First-principles data

Formula & Space group & System & Method & Remark & Result & experiment \\
\hline
InGa5As3Sb3 & P1 & - & HSE06 & - & computed largest energy gap near the Fermi level 0.666 eV; computed energy gap between occupied and unoccupied states 0.666 eV & - \\
Zn6S5Te & C2 & - & DD-r2SCANH+SOC & - & computed largest energy gap near the Fermi level 3.167 eV; computed energy gap between occupied and unoccupied states 3.167 eV & - \\
NaMgCuF6 & P312 & neutral interstitial Cu, 27-atom simulation cell & r2SCAN+rVV10 & - & computed largest energy gap near the Fermi level 3.340 eV; computed energy gap between occupied and unoccupied states 0.396 eV & - \\
NaMnO4 & P21/c & - & revTPSS & - & computed largest energy gap near the Fermi level 2.004 eV; computed energy gap between occupied and unoccupied states 2.004 eV & - \\
CaI2 & - & Br replacing I in a sheet, site fraction 1/24 & HISS & - & computed largest energy gap near the Fermi level 5.567 eV; computed energy gap between occupied and unoccupied states 5.567 eV & - \\
K4HClBr2 & P2/m & Se replacing Cl, site fraction 1/4 & HSE06 & - & computed largest energy gap near the Fermi level 3.565 eV; computed energy gap between occupied and unoccupied states 1.136 eV; net μ_spin per cell 1 μB & - \\
InAlS3 & - & Se replacing S (site 1 of 3) in a sheet, site fraction 1/24 & PBEsol & - & computed largest energy gap near the Fermi level 2.115 eV; computed energy gap between occupied and unoccupied states 2.115 eV & - \\
InGa6AlN8 & P3m1 & neutral N-site vacancy (site 3 of 8), 48-atom simulation cell & HSE06 & doubtful: the moment doesn't fit the electron count, so bands are partly filled on this k-mesh & computed largest energy gap near the Fermi level 1.490 eV; computed energy gap between occupied and unoccupied states 0.000 eV; net μ_spin per cell 0.500 μB; maximum site-projected spin moment 0.063 μB & - \\
monoclinic ZnAs2 & - & Hg replacing Zn (site 2 of 2), site fraction 1/16 & vdW-DF-cx & - & computed largest energy gap near the Fermi level 0.216 eV; computed energy gap between occupied and unoccupied states 0.216 eV & undoped ZnAs2 (P21/c): band gap 0.9 eV (298 K) \\
ThIn2PbTe4 & P2/m & I replacing Te (next to 3 In, 2 Pb and 1 Th), site fraction 1/16 & r2SCAN+rVV10 & doubtful: the moment doesn't fit the electron count, so bands are partly filled on this k-mesh & computed largest energy gap near the Fermi level 0.578 eV; computed energy gap between occupied and unoccupied states 0.000 eV & - \\
delafossite CuInO2 & - & - & DD-r2SCANH & - & computed largest energy gap near the Fermi level 2.275 eV; computed energy gap between occupied and unoccupied states 2.275 eV & - \\
In4Ga4P7As & Cm & - & mTASK & - & computed largest energy gap near the Fermi level 1.706 eV; computed energy gap between occupied and unoccupied states 1.706 eV & - \\
CdI2-type HfSe2 & - & - & r2SCAN+D3(BJ) & - & computed largest energy gap near the Fermi level 0.811 eV; computed energy gap between occupied and unoccupied states 0.811 eV & band gap 1.31 eV (20 K, transmittance and thermoreflectance) \\
Rb2SeCl6 & Fm-3m & - & PBEsol & - & computed largest energy gap near the Fermi level 2.441 eV; computed energy gap between occupied and unoccupied states 2.441 eV & - \\
Hg3S2F2 & I2_13 & neutral interstitial F, 28-atom simulation cell & r2SCAN & - & computed largest energy gap near the Fermi level 1.052 eV; computed energy gap between occupied and unoccupied states 1.052 eV & - \\
Mg3Nb6O11 & P-3m1 & Li substituting for Mg (4-fold site), 1 in 9 & HSE06 & doubtful: the k-mesh, or the interpolation on it, may be too coarse & computed largest energy gap near the Fermi level 1.195 eV & - \\
LaScNiS3 & P21/m & neutral S vacancy (6-fold site), 24-atom cell & PBE0 & doubtful & computed largest energy gap near the Fermi level 0.593 eV; computed energy gap between occupied and unoccupied states 0.593 eV & - \\
SrCaPb2Te4 & P2/m & neutral interstitial Pb, 32-atom simulation cell & r2SCAN & - & computed largest energy gap near the Fermi level 0.905 eV; computed energy gap between occupied and unoccupied states 0.905 eV & - \\
AgCd2GaS4 & Pmn2_1 & Ge replacing S (site 1 of 3), site fraction 1/16 & GW (G0W0@r2SCAN) & doubtful & computed largest energy gap near the Fermi level 1.013 eV & undoped AgCd2GaS4 (orthorhombic, Pmn21): optical gap 2.15 eV (300 K) \\
rutile SnO2 & P4_2/mnm & Si replacing O, site fraction 1/16 & DD-r2SCANH & - & computed largest energy gap near the Fermi level 1.857 eV; computed energy gap between occupied and unoccupied states 1.724 eV & undoped SnO2 (P42/mnm): band gap 3.6 eV (300 K, optical) \\
zincblende InSb & F-43m & Se replacing In, site fraction 1/16 & HSE06 & - & computed largest energy gap near the Fermi level 0.802 eV; computed energy gap between occupied and unoccupied states 0.000 eV & undoped InSb (F-43m): band gap 0.16 eV \\
In4P3As & Pmm2 & - & HSE06 & - & computed largest energy gap near the Fermi level 1.069 eV; computed energy gap between occupied and unoccupied states 1.069 eV & - \\
Cs3Li3Fe3AsS5 & P1 & long dopant–dopant distance & PBEsol0 & doubtful & computed largest energy gap near the Fermi level 1.701 eV & - \\
ZnTe & P6422 & Ti substituting for Zn, 1 in 12 & EV93 & doubtful & computed largest energy gap near the Fermi level 0.365 eV & undoped ZnTe (F-43m): band gap 2.26 eV (bulk) \\